InGeS3 (space group C2/m, no. 12), (001) biaxial strain, ε∥ = -3%, ε⊥ = 0 | HSE06+D3(BJ) | calculated smallest direct gap 2.099 eV
Ca3CdO4 (space group Pmmm, no. 47) | LDA (VWN) | electron effective mass m* 0.34 m₀
Nb4CuGa (space group I422, no. 97) | HSE06 | density of states within about 0.2 eV of the Fermi energy 0.586 states/eV per atom | modulus of rigidity (Hill average) 99.23 GPa | Young's modulus E in the Hill approximation 252.7 GPa | C11 278.0 GPa | C12 150.6 GPa | C13 122.7 GPa
B2 cobalt aluminide (space group Pm-3m, no. 221) | r2SCAN | bulk elastic modulus 200 GPa; vs observed: bulk modulus 162 GPa